Computed values

BaCa2SiO5 [P-42m] was studied in r2SCAN meta-GGA (remark: doubtful), where its hole effective mass (harmonic mean over directions) equals 0.898 m_0.

Ba3Lu4O9 [R3] (+1.5% uniaxial strain along [1-100], other dimensions held) was studied in DFT (PBEsol), where its calculated direct band gap equals 3.380 eV. Experiment gives unstrained Ba3Lu4O9 (R3) a band gap of 5.64 eV (powder, diffuse reflectance).

Within LAK, CdBiP [I212121] is found to have a density of electronic states g(E) within roughly 0.2 eV on either side of the Fermi level of 0.015 states/eV per atom.

orthorhombic Mg2ZnCdPt2O8 [Imm2] (uniaxial [010] strain of -0.5%) was studied in r2SCAN meta-GGA (remark: without LO-TO splitting), where its maximum zone-center phonon frequency (no LO-TO splitting) equals 688 cm^-1.

MnRhPtAl [F-43m] was studied in DFT (PBEsol), where its net magnetic moment μ equals 1.13 μ_B/atom.

Within PET-OMat-S (machine-learned potential), orthorhombic TiCu [Cmmm] is found to have a heat of formation of -0.06 eV/atom. In experiments on TiCu (P4/nmm), the formation enthalpy is -22.25 kJ/mol (calorimetry).

monoclinic In2AlGaP3As [Cm] (+0.5% equibiaxial strain in (010)) was studied in TASK, where its calculated direct band gap equals 2.069 eV.

CrB-type VB (biaxially strained by +2.4% in the (100) plane, cell otherwise fixed) was studied in DFT-LDA, where its density of electronic states g(E) within roughly 0.2 eV on either side of the Fermi level equals 0.341 states/eV per atom and its Fermi velocity averaged over the Fermi surface equals 3.791 10⁵ m/s.

Within DFT (PBEsol), orthorhombic ZrMo2O8 [Pmn21] (+0.8% equibiaxial strain in (001)) is found to have a lowest ω_opt(Γ) (< 0 if imaginary) of 32.99 cm^-1, an orientationally averaged electronic relative permittivity ε_r,∞ of 3.726 and a polarization-averaged long-wavelength refractive index of 1.930.

Within optB88-vdW, tetragonal SrNbNO2 [P4mm] (applied [100]–[001] shear of +4.5%) is found to have an elastic strain energy of 6.213 meV/atom and a σ_shear of 3.168 GPa.

Within DFT (PBEsol), Ba2Ag2AsSb [P-6m2] is found to have a cell volume per atom of 28.6 A^3/atom.

Within DFT (PBEsol), trigonal InGa2As2Sb [P3m1] is found to have a Voigt–Reuss–Hill shear modulus of 29.60 GPa, an E_VRH of 75.34 GPa, an elastic modulus C11 of 96.76 GPa, an elastic modulus C12 of 34.49 GPa, an elastic modulus C13 of 29.59 GPa and an elastic modulus C33 of 116.9 GPa.

cubic ZrRu2Ge [Fm-3m] was studied in DFT (PBEsol), where its density of electronic states g(E) within roughly 0.2 eV on either side of the Fermi level equals 0.085 states/eV per atom, its Voigt–Reuss–Hill shear modulus equals 102.2 GPa, its E_VRH equals 266.9 GPa, its elastic modulus C11 equals 386.3 GPa, its elastic modulus C12 equals 150.4 GPa and its elastic modulus C44 equals 92.85 GPa.

tetragonal LaRu2Si2N [I4/mmm] was studied in HSE12s (remark: without LO-TO splitting), where its maximum zone-center phonon frequency (no LO-TO splitting) equals 1004 cm^-1.

monoclinic Cs2KRbAg2Sb2 [Pm] was studied in r2SCAN meta-GGA, where its heat of formation equals -0.49 eV/atom.

tetragonal BaPt2As [I-42d] was studied in DFT-LDA (remark: doubtful), where its density of electronic states g(E) within roughly 0.2 eV on either side of the Fermi level equals 0.322 states/eV per atom.

Within r²SCAN+D3(BJ)-ATM, rhombohedral Sc2MgSe4 [R3m] is found to have a calculated direct band gap of 1.682 eV. When Sc2MgSe4 (Fd-3m) is measured, the band gap is 2.3 eV (powder, optical absorption).

monoclinic Cd2Si2PSbAs2 [C2] (uniaxial [010] strain of +1%) was studied in r²SCAN0, where its calculated direct band gap equals 2.093 eV, its elastic strain energy equals 0.551 meV/atom and its applied uniaxial stress (σ > 0 for tension) equals 0.731 GPa.

epsilon-TaN [P-62m] (-0.8% equibiaxial strain in (0001)) was studied in HSE06 hybrid DFT, where its calculated band gap equals 0.00 eV. As measured, unstrained TaN (ε, hexagonal, P-62m) has a band gap of 0 eV (a metal, no gap).

CsCl-type PdCu (pressure: 4 GPa) was studied in MS-B86bl, where its cell volume per atom equals 12.9 A^3/atom. Experimentally, PdCu (Pm-3m) at ambient pressure has a volume of 13.34 Å³/atom (diffraction).

monoclinic Y4Pb7Ge [Cm] was studied in MACE-MPA-0 (machine-learned potential), where its isotropic aggregate V_S equals 1.645 km/s and its Debye characteristic temperature from elastic data equals 179.6 K.

trigonal Cd2Zn4Se3Te3 [P3m1] was studied in DFT-LDA (remark: doubtful: it includes the strain energy of another functional's geometry), where its heat of formation equals -0.43 eV/atom.

orthorhombic Ba2CaF6 [Immm] (in the Ba2PbF6 lattice) was studied in PBE0, where its calculated direct band gap equals 9.161 eV.

orthorhombic SrPdPt2O6 [Cmmm] (biaxially strained by +4.5% in the (100) plane, cell otherwise fixed) was studied in SevenNet-0 (machine-learned potential), where its elastic strain energy equals 56.17 meV/atom and its mean biaxial stress (tension positive) equals 14.59 GPa.